Computed values

compound; space group; system; functional; remark; result; experiment
W3Mo2Ge2Si8; C2/m; (001) surface, 11.4 Å film; DFT-PBEsol; -; theoretical band gap Eg 0.0 eV; -
monoclinic AuAg3Ca2Ge2S8; No. 3; -; BLYP; -; electron effective mass 0.63 mₑ; -
CuAlTe2; I-42d; Cr substituting for Al, 1 in 8; optB88-vdW; doubtful: it includes the strain energy of another functional's geometry; substitutional energy 1.9 eV; -
rhombohedral OsLiF6(10-10) surface; No. 148; film thickness 4.6 Å; mBEEF; -; EA 7.1 eV; -
orthorhombic AlGa7P6As2; No. 35; neutral missing Ga atom (v_Ga) (site 5 of 5), 32-atom supercell; DFT (r2SCAN); -; "theoretical largest eigenvalue gap in the neighborhood of the Fermi level 1.456 eV; theoretical energy gap between occupied and unoccupied states 0.000 eV"; -
orthorhombic In2TeMoO8(010) surface; No. 65; film thickness 10.4 Å; SevenNet-l3i5 (machine-learned potential); -; γ_surf 0.5 J/m²; -
tetragonal Ni4Si; No. 87; -; hybrid DFT (HSE06); -; N(E) within ~0.4 eV of EF 0.631 states/eV per atom; -
monoclinic Pt6Rh3CoLa2; No. 12; -; DFT-PBEsol; not the ground state; "isotropic Poisson ratio (VRH) 0.312; aggregate compressional wave velocity VP 4.574 km/s; isotropic aggregate VS 2.392 km/s; Debye temperature derived from elastic moduli 307.2 K"; -
orthorhombic Rh5W; No. 38; -; mBEEF; doubtful: it includes the strain energy of another functional's geometry; enthalpy of formation -0.1 eV atom⁻¹; -
tetragonal TlHF2(100) surface; No. 140; film thickness 14.6 Å; PET-MAD-S 1.6 (machine-learned potential); -; γ_surf 0.2 J/m²; -
orthorhombic Pd4PtNb; No. 65; neutral Pt-on-Nb antisite defect (Pt_Nb), 36-atom cell, chemical potentials of the pure elements; PET-MAD-S 1.6 (machine-learned potential); -; formation enthalpy 2.0 eV; -
orthorhombic SnAgScS3(010) surface; No. 63; film thickness 6.8 Å; GAM; -; EA 3.4 eV; -
tetragonal Ta2Se; No. 129; nanosheet, 1 monolayer; r2SCAN+D3(BJ); -; "mean nearest-neighbour distance 2.726 Å; geometric thickness (center to center of the outermost atoms) 7.223 Å; a-axis lattice constant 3.362 Å"; -
orthorhombic Zn4Cu4Rh4ZrHf3; No. 23; -; DFT (r2SCAN); -; average nearest-neighbor distance around Zr (CN = 12) 2.774 Å; -
orthorhombic SnSr2(001) surface; No. 62; film thickness 20.0 Å; DFT (r2SCAN); -; EA 2.2 eV; -
Ir2CoPt; P4mm; (110) surface, 5.7 Å film; PET-OMat-S (machine-learned potential); -; γ_surf 2.6 J/m²; -
SrSiV2O8; P-3; neutral Cu interstitial, 36-atom cell, from the pure elements; DFT-PBEsol; -; formation enthalpy 2.5 eV; -
tetragonal SiGe; No. 115; Bi dopant on a Ge site (Bi_Ge) (next to 4 Si), sublattice concentration 1/32; SOGGA; doubtful: it includes the strain energy of another functional's geometry; substitutional energy 1.3 eV; -
tetragonal AgSr8(100) surface; No. 139; film thickness 20.5 Å; DFT (r2SCAN); -; N(E) within ~0.2 eV of EF 1.231 states/eV per atom; -
monoclinic Pd2BaS4; No. 11; Sb dopant on a S site (Sb_S) (next to 1 S), sublattice concentration 1/16; DFT (LDA); -; theoretical energy gap between occupied and unoccupied states 0.000 eV; -
rhombohedral InSc5YN7; No. 160; Pb dopant on a Sc site (Pb_Sc) (site 2 of 5), sublattice concentration 1/15; DFT (r2SCAN); -; "total spin moment per cell 1 Bohr magnetons; maximum local spin moment 0.199 Bohr magnetons"; -
orthorhombic Ga3NAsSb(010) surface; No. 44; film thickness 5.9 Å; DFT-PBEsol; -; γ_surf 0.5 J/m²; -
cubic Ca2NH; No. 227; -; PET-OMAD-S (machine-learned potential); -; enthalpy of formation -0.9 eV atom⁻¹; -
monoclinic NpSe3; No. 11; -; rVV10; -; "a-axis lattice constant 5.710 Å; cell parameter along the b axis 4.132 Å; c 9.447 Å; D_calc 7.115 g cm⁻³; mean nearest-neighbour distance 2.659 Å; β (conventional cell) 96.97 °"; a = 5.592, b = 4.002, c = 9.422 Å (single crystal, 100 K, single-crystal X-ray diffraction, on the paper's own axes)
cubic Zr4N; No. 221; -; vdW-DF-C09; -; N(E) within ~0.4 eV of EF 0.864 states/eV per atom; -
Zn2CuRh3; -; slab model of the (010) surface, thickness ≈ 13 Å, indexed as {110} in the underlying cubic cell; AM05; doubtful; WF 4.7 eV; -
Ca2Ru2O7; Imma; Co substituting for Ru (site 1 of 2), 1 in 8; DFT-PBEsol; -; "N(E) within ~0.4 eV of EF 0.548 states/eV per atom; spin polarization near the Fermi level -7.18 %; maximum local spin moment 1.162 Bohr magnetons"; -
tetragonal Ga5CuTi4(110) surface; No. 83; film thickness 8.8 Å; PET-OMat-S (machine-learned potential); -; γ_surf 1.8 J/m²; -
AuPt4; -; slab model of the (101) surface, approximately 10 Å thick, {531} in cubic notation, with palladium replacing the outermost platinum; hybrid DFT (HSE06); -; theoretical band gap Eg 0.0 eV; -
InSc2S; -; slab model of the (11-20) surface, slab thickness of about 9 Å, indexed in the ordered cell, S atoms nearest the surface replaced with Se; HSEsol; -; theoretical band gap Eg 0.0 eV; -
Ti3Bi; Pm-3n; Mg substituting for Bi, 1 in 8; PET-MAD-S 1.6 (machine-learned potential); -; substitutional energy 2.1 eV; -
orthorhombic GeSi6C; No. 38; neutral missing Si atom (v_Si) (next to 1 C), 64-atom supercell; DFT (r2SCAN); doubtful: the result may have an error that comes from the set-up or the analysis; mean radial displacement of the defect's first coordination shell (positive outward) 0.461 Å; -